Computed values

| Crystal | Space group | Case | Theory | Remark | Result | measured |
|---|---|---|---|---|---|---|
| tantalum arsenide | Fm-3m | - | r²SCAN | - | mean density of states in a window of roughly ±0.2 eV centred on E$_F$ 0.781 states/eV per atom; relative energy E$_{rel}$ (reference: I41md structure) 598.1 meV atom⁻¹ | - |
| intermetallic AuAgPb$_3$ | C2 | [001] axis strained uniaxially by -4.5% | r²SCAN | - | mean density of states in a window of roughly ±0.2 eV centred on E$_F$ 0.395 states/eV per atom; uniaxial stress (+ tensile, − compressive) 0.288 GPa | - |
| NbSb2 | C2/m | -2.4% biaxial strain in the (010) plane | PBE | - | mean density of states in a window of roughly ±0.2 eV centred on E$_F$ 0.174 states/eV per atom; strain energy 18.53 meV atom⁻¹; mean in-plane normal stress in the tension-positive convention -5.420 GPa | - |
| NiAgCu2 | I-4m2 | +2.4% uniaxial strain along [110] | LDA | - | mean density of states in a window of roughly ±0.2 eV centred on E$_F$ 0.449 states/eV per atom; Fermi-surface average of v$_F$ 5.910 10⁵ m/s; strain energy 2.941 meV atom⁻¹; uniaxial stress (+ tensile, − compressive) 3.144 GPa | - |
| barium strontium mercury antimonide BaSrHgSb$_2$ | P3m1 | - | PBEsol | doubtful | mean density of states in a window of roughly ±0.2 eV centred on E$_F$ 0.104 states/eV per atom | - |
| Nb$_2$CSi | R-3m | - | optB86b-vdW | - | mean density of states in a window of roughly ±0.2 eV centred on E$_F$ 0.682 states/eV per atom; Fermi-surface average of v$_F$ 4.655 10⁵ m/s | - |
| L10 FeNi | - | - | revPBE | - | mean density of states in a window of roughly ±0.2 eV centred on E$_F$ 0.663 states/eV per atom; Fermi-surface average of v$_F$ 4.516 10⁵ m/s; electron spin polarization in an energy window around E$_F$ -51.21 %; largest local magnetic moment (spin contribution) 2.766 μB | FeNi (alloy, Fm-3m): ordered moment 2.6 μB (for Fe, neutron diffuse scattering) |
| intermetallic Sc$_2$PtGa | Fm-3m | - | SCAN | - | mean density of states in a window of roughly ±0.2 eV centred on E$_F$ 0.478 states/eV per atom; Fermi-surface average of v$_F$ 5.728 10⁵ m/s | - |
| intermetallic Ti$_2$CoCu | P4/mmm | +2% axial strain along [100] at fixed cross-section | PBEsol | - | mean density of states in a window of roughly ±0.2 eV centred on E$_F$ 1.173 states/eV per atom; Fermi-surface average of v$_F$ 2.661 10⁵ m/s; strain energy 2.511 meV atom⁻¹; uniaxial stress (+ tensile, − compressive) 4.738 GPa | - |
| niobium manganese nitride NbMnN | I-4m2 | fixed VMnN cell | PBEsol | - | mean density of states in a window of roughly ±0.2 eV centred on E$_F$ 0.487 states/eV per atom; electron spin polarization in an energy window around E$_F$ -2.01 %; largest local magnetic moment (spin contribution) 1.791 μB | - |
| ReZrS$_3$Te | P3m1 | - | PBE | - | mean density of states in a window of roughly ±0.2 eV centred on E$_F$ 0.846 states/eV per atom | - |
| FeCoB | Fmmm | +0.8% biaxial strain in the (100) plane | PBEsol | - | mean density of states in a window of roughly ±0.2 eV centred on E$_F$ 0.807 states/eV per atom; electron spin polarization in an energy window around E$_F$ -16.05 %; largest local magnetic moment (spin contribution) 1.791 μB; strain energy 1.638 meV atom⁻¹; mean in-plane normal stress in the tension-positive convention 4.038 GPa | - |
| intermetallic HgIn | R-3m | +2.4% biaxial strain parallel to (0001) | PBEsol | - | mean density of states in a window of roughly ±0.2 eV centred on E$_F$ 0.432 states/eV per atom; Fermi-surface average of v$_F$ 12.65 10⁵ m/s; mean in-plane normal stress in the tension-positive convention 1.003 GPa | - |
| B2 RuAl | Pm-3m | - | WC | - | mean density of states in a window of roughly ±0.2 eV centred on E$_F$ 0.773 states/eV per atom; Fermi-surface average of v$_F$ 5.689 10⁵ m/s | - |
| Si$_7$C$_3$ | R3m | +0.75% biaxial strain parallel to (0001) | BLYP | - | mean density of states in a window of roughly ±0.2 eV centred on E$_F$ 0.135 states/eV per atom; mean in-plane normal stress in the tension-positive convention 1.283 GPa | - |
| SbGaSe$_2$Te | Pm | - | r2SCAN+D4 | - | mean density of states in a window of roughly ±0.2 eV centred on E$_F$ 0.294 states/eV per atom | - |
| NbPS | Immm | +1.5% axial strain along [100] at fixed cross-section | PBEsol | - | mean density of states in a window of roughly ±0.2 eV centred on E$_F$ 0.580 states/eV per atom; strain energy 1.964 meV atom⁻¹; uniaxial stress (+ tensile, − compressive) 2.937 GPa | - |
| B2 PdCu | Pm-3m | - | PBE | doubtful | mean density of states in a window of roughly ±0.2 eV centred on E$_F$ 0.680 states/eV per atom | - |
| ScNbS4 | P-6m2 | - | PBE | - | mean density of states in a window of roughly ±0.2 eV centred on E$_F$ 0.615 states/eV per atom | - |
| intermetallic WRe | Cmmm | - | LDA | - | mean density of states in a window of roughly ±0.2 eV centred on E$_F$ 0.867 states/eV per atom; Fermi-surface average of v$_F$ 6.781 10⁵ m/s | - |
| palladium nickel germanide PdNi$_3$Ge$_4$ | Pm | -3% axial strain along [100] at fixed cross-section | PBEsol | - | mean density of states in a window of roughly ±0.2 eV centred on E$_F$ 0.319 states/eV per atom; strain energy 10.66 meV atom⁻¹; uniaxial stress (+ tensile, − compressive) -8.073 GPa | - |
| hafnium tantalum niobium carbide HfTa$_2$NbC$_4$ | R3m | fixed HfTa$_2$VC$_4$ cell | LAK | - | mean density of states in a window of roughly ±0.2 eV centred on E$_F$ 0.259 states/eV per atom | - |
| RuSi2 | Fm-3m | on the lattice of NiSi2 | r²SCAN | - | mean density of states in a window of roughly ±0.2 eV centred on E$_F$ 0.582 states/eV per atom; Fermi-surface average of v$_F$ 6.623 10⁵ m/s | - |
| zirconium hafnium nitride ZrHfN$_2$ | P4/mmm | fixed ZrTiN$_2$ cell | PBE | - | mean density of states in a window of roughly ±0.2 eV centred on E$_F$ 0.282 states/eV per atom; Fermi-surface average of v$_F$ 10.78 10⁵ m/s | - |
| ZrAlB4 | Pmmm | +2% biaxial strain in the (001) plane | r²SCAN | - | mean density of states in a window of roughly ±0.2 eV centred on E$_F$ 0.171 states/eV per atom | - |
| lead tin niobium oxide Pb$_2$SnNbO$_6$ | P4/mmm | - | optB88-vdW | - | mean density of states in a window of roughly ±0.2 eV centred on E$_F$ 0.443 states/eV per atom | - |
| tin silicide SnSi$_2$ | Imma | - | PBE+SOC | doubtful | mean density of states in a window of roughly ±0.2 eV centred on E$_F$ 0.100 states/eV per atom | - |
| intermetallic FePtNi$_6$ | Pmm2 | (010) biaxial strain, ε$_∥$ = +2%, ε$_⊥$ = 0 | PBEsol | - | mean density of states in a window of roughly ±0.2 eV centred on E$_F$ 1.315 states/eV per atom; electron spin polarization in an energy window around E$_F$ -70.92 %; largest local magnetic moment (spin contribution) 2.920 μB; mean in-plane normal stress in the tension-positive convention 9.357 GPa | - |
| V$_2$Mo$_2$Se$_3$Te$_5$ | - | two-dimensional (2D) nanosheet | PBE | - | mean density of states in a window of roughly ±0.2 eV centred on E$_F$ 0.497 states/eV per atom | - |
| potassium copper chromium sulfide K$_4$CuCrS$_4$ | I222 | -1% biaxial strain parallel to (001) | PW91 | - | mean density of states in a window of roughly ±0.2 eV centred on E$_F$ 0.475 states/eV per atom; electron spin polarization in an energy window around E$_F$ 100 %; largest local magnetic moment (spin contribution) 2.720 μB | - |
| intermetallic PtFe$_2$ | P-3m1 | - | PBEsol | - | mean density of states in a window of roughly ±0.2 eV centred on E$_F$ 1.115 states/eV per atom; Fermi-surface average of v$_F$ 2.767 10⁵ m/s; electron spin polarization in an energy window around E$_F$ -69.20 %; largest local magnetic moment (spin contribution) 2.802 μB | - |
| Lu2VCrO6 | P4/mmm | on the lattice of La2VCrO6 | PBE | - | mean density of states in a window of roughly ±0.2 eV centred on E$_F$ 0.326 states/eV per atom; electron spin polarization in an energy window around E$_F$ 69.89 %; largest local magnetic moment (spin contribution) 2.692 μB | - |